With EAM (force field), we obtain for Co<sub>4</sub>Cu<sub>5</sub>Ni intermetallic (space group No. 10) (uniaxial [100] strain of +1.6%) an atomic volume of 11.5 Å^3/atom.
Calculations on CoRu2 (space group Cmcm) with HSE06 yield a calculated electronic band gap of 0.00 eV.
With r2SCAN-L, we obtain for rutile TaO<sub>2</sub> ((110)-plane biaxial strain: -2.4%) a calculated electronic band gap of 0.00 eV. When TaO2 (P42/mnm) is measured, the band gap is 0.3 eV (film, spectroscopic ellipsometry).
With r2SCAN+rVV10, we obtain for hexagonal SrNiO<sub>3</sub> (space group No. 194) (uniaxial [1-100] strain of +1.5%) an atomic volume of 11.8 Å^3/atom.
Calculations on hafnium zirconium oxide (Hf<sub>2</sub>ZrO) (space group No. 9) ((001)-plane biaxial strain: -0.5%) with r2SCAN yield an atomic volume of 17.3 Å^3/atom.
Calculations on Mn<sub>2</sub>SnAl intermetallic (space group No. 123) with r2SCAN (remark: doubtful: it relaxed to a cell whose proportions differ from the given one's by over 8%) yield a formation energy of 0.02 eV per atom.
With r2SCAN, we obtain for Ni<sub>8</sub>AgAu<sub>3</sub> intermetallic (space group No. 187) a formation energy of 0.27 eV per atom.
Calculations on potassium mercury fluoride (KHg<sub>2</sub>F<sub>5</sub>) (space group No. 71) with HSE06 yield a calculated electronic band gap of 3.17 eV.
Calculations on PdSiTe (space group No. 29) with PBEsol yield an atomic volume of 19.6 Å^3/atom.
Calculations on Mg<sub>2</sub>Ga<sub>2</sub>S<sub>2</sub>Se<sub>3</sub> (space group No. 164) with r2SCAN+D3(BJ) yield a direction-averaged hole mass m<sub>h</sub> (harmonic mean) of 0.566 m0, a modulus of rigidity (Hill average) of 22.51 GPa, an aggregate Young's modulus Y (VRH) of 56.43 GPa, an elastic tensor component C<sub>11</sub> of 104.4 GPa and an elastic tensor component C<sub>12</sub> of 40.15 GPa.
Calculations on TiMnPt<sub>2</sub> intermetallic (space group No. 123) with LDA (VWN) yield an average DOS within approximately ±0.2 eV of the Fermi level of 0.786 states/eV per atom, an average v<sub>F</sub> of 3.480 10⁵ m/s, a near-E<sub>F</sub> spin polarization of -32.12 % and a largest single-site spin moment (m<sub>max</sub>) of 2.757 μB.
Calculations on Nb<sub>3</sub>Ru intermetallic (space group No. 223) with WC yield an average DOS within approximately ±0.2 eV of the Fermi level of 0.731 states/eV per atom.
With HSE06, we obtain for tantalum tungsten vanadium telluride (Ta<sub>2</sub>WVTe<sub>8</sub>) (space group No. 156) (under biaxial strain of +1.6% in the (0001) plane, other dimensions fixed) a largest single-site spin moment (m<sub>max</sub>) of 1.499 μB.
Calculations on platinum lead phosphide (Pt<sub>5</sub>PbP) (space group No. 123) ((110)-plane biaxial strain: -2.4%) with SG4 yield a calculated electronic band gap of 0.00 eV.
With PBEsol, we obtain for NbVAu<sub>8</sub>Ag<sub>2</sub> intermetallic (space group No. 123) an average DOS within approximately ±0.4 eV of the Fermi level of 0.531 states/eV per atom.
Calculations on C<sub>12</sub>H<sub>30</sub>I<sub>4</sub>N<sub>2</sub> (space group No. 12) (under 1.5 GPa pressure) with PBEsol yield an atomic volume of 10.1 Å^3/atom. Experimentally, C12H30I4N2 (C2/m) at ambient pressure has a volume of 11.72 Å³/atom (295 K, diffraction).
With PBEsol, we obtain for PbZnSn<sub>2</sub>SeS<sub>3</sub> (space group No. 8) a ρ<sub>calc</sub> of 6.056 g/cc, a mean nearest-neighbour distance of 2.630 Å, a lattice constant a of 13.27 Å, a b of 3.922 Å, a lattice parameter c of 7.319 Å and a ∠(a, c) of the conventional cell of 99.42 °.
Calculations on Ta<sub>2</sub>TiSiC<sub>4</sub> (space group No. 156) (P3m1-type order, 30% pairs of dissimilar atoms) with HSE06 yield a calculated electronic band gap of 0.00 eV.
Calculations on cubic perovskite CsCdF3 (space group Pm-3m) with MS-B86bl (remark: doubtful) yield a direction-averaged hole mass m<sub>h</sub> (harmonic mean) of 1.164 m0.
With PET-OMat-S+D3(BJ) (machine-learned potential), we obtain for Al3GaBP5 (space group Cm) (+2% uniaxial strain along [001]) a strain energy of 2.603 meV/atom and a longitudinal stress in uniaxial tension (+) or compression (−) of 2.296 GPa.
With HISS, we obtain for titanium vanadium nitride (Ti<sub>3</sub>V<sub>2</sub>N<sub>4</sub>) (space group No. 12) a calculated electronic band gap of 0.00 eV.
With HSE06+D3, we obtain for SnPt<sub>2</sub>S<sub>3</sub>Se<sub>3</sub> (space group No. 156) ((0001)-plane biaxial strain: -2.4%) a lattice constant a of 3.557 Å, a lattice parameter c of 17.33 Å, a ρ<sub>calc</sub> of 7.364 g/cc, a mean nearest-neighbour distance of 2.474 Å, a d<sub>min</sub>(Sn–first shell) of 2.631 Å and a distance from tin to the furthest atom in its first coordination sphere of 2.635 Å.
With PBEsol, we obtain for Ba<sub>4</sub>In intermetallic (space group No. 87) a bulk modulus B of 12 GPa.
Calculations on KClF<sub>6</sub> (space group No. 166) with r2SCAN yield a calculated electronic band gap of 3.28 eV.
With r2SCAN+rVV10, we obtain for ordered Sn<sub>0.125</sub>Ge<sub>0.25</sub>Si<sub>0.625</sub> (space group No. 25) a formation energy of 0.08 eV per atom.
Calculations on Ge<sub>2</sub>H<sub>6</sub>O<sub>2</sub>Te (space group No. 63) with r2SCAN+D3(BJ)-ATM yield a direction-averaged hole mass m<sub>h</sub> (harmonic mean) of 2.599 m0.
With GLLB-SC, we obtain for MgScAlTe4 (space group I-4) (+1% uniaxial strain along [110], other dimensions held) an electron band mass of 0.57 m0.
Calculations on Nb2SnS6 (space group C2/m) with LDA (remark: doubtful: it includes the strain energy of another functional's geometry) yield a formation energy of -0.91 eV per atom.
With LDA, we obtain for TiNiCo2 (space group P4/mmm) (at 2.5 GPa) a net magnetization of 0.26 μB per atom.
Calculations on ytterbium ruthenium oxide (YbRu<sub>2</sub>O<sub>4</sub>) (space group No. 10) with r2SCAN yield an average DOS within approximately ±0.4 eV of the Fermi level of 0.490 states/eV per atom.
With PBEsol+SOC, we obtain for rubidium neodymium sulfide (RbNdS<sub>2</sub>) (space group No. 166) (applied [0001]–[11-20] shear of +4.5%) (remark: doubtful: the cells may be in different spin or electronic states, so their differences needn't come from the stated change) a largest single-site spin moment (m<sub>max</sub>) of 2.868 μB and a highest atom-resolved orbital moment m<sub>L</sub> in absolute value of 1.884 μB.
With HSE06, we obtain for MnCr<sub>2</sub>SiSe<sub>6</sub> (space group No. 146) ((0001)-plane biaxial strain: +2%) an out-of-plane strain normal to (0001) of -1.619 %.